Calculated properties

formula & symmetry & case & method & remark & result & measured \\
\hline
tungsten thiotetrabromide (WSBr4) & P-1 & at 1 GPa & HSE06+D3 & - & lattice constant a 6.376 Å; lattice constant b 7.178 Å; lattice constant c 8.315 Å; density 5.151 g/cm³; mean distance to the nearest neighbour 2.321 Å; shortest distance from Br to its first shell of neighbours 2.429 Å & WSBr4 (P21/c) at ambient pressure: density = 5.06 g/cm³ (single crystal, X-ray density, X-ray diffraction) \\
YNi2B2 & Fddd & -1% uniaxial strain along [001] & r2SCAN & - & lattice constant a 5.841 Å; lattice constant b 9.090 Å; lattice constant c 9.200 Å; density 6.199 g/cm³; mean distance to the nearest neighbour 2.104 Å; shortest distance from Y to its first shell of neighbours 2.798 Å & - \\
MnFe3Co2Ni2 & Amm2 & at 10 GPa & PBEsol & - & lattice constant a 2.425 Å; lattice constant b 9.698 Å; lattice constant c 6.910 Å; density 9.355 g/cm³; mean distance to the nearest neighbour 2.393 Å; shortest distance from Fe to its first shell of neighbours 2.415 Å & - \\
Fe4Al3 & I4/mmm & - & PBEsol & - & lattice constant a 2.942 Å; lattice constant c 19.67 Å; density 5.938 g/cm³; mean distance to the nearest neighbour 2.458 Å & - \\
Ti4NbC3N2 & R-3m & - & r2SCAN & - & lattice constant a 3.059 Å; lattice constant c 37.55 Å; density 5.706 g/cm³; mean distance to the nearest neighbour 2.149 Å & - \\
C23H6F10O2S2 & P-1 & - & rVV10 & - & lattice constant a 8.793 Å; lattice constant b 9.435 Å; lattice constant c 12.84 Å; density 1.936 g/cm³; mean distance to the nearest neighbour 1.324 Å; shortest distance from F to its first shell of neighbours 1.352 Å & a = 8.852, b = 9.699, c = 13.129 Å (293 K, X-ray diffraction, on the paper's own axes) \\
IrPb & P63/mmc & - & r2SCAN & - & lattice constant a 4.149 Å; lattice constant c 5.663 Å; density 15.71 g/cm³; mean distance to the nearest neighbour 2.782 Å & a = 3.993, c = 5.566 Å (NiAs type, 298 K) \\
AuLi2 & Immm & - & r2SCAN & doubtful & lattice constant a 2.788 Å; lattice constant b 3.949 Å; lattice constant c 8.154 Å; mean distance to the nearest neighbour 2.653 Å; shortest distance from Au to another atom 2.746 Å & - \\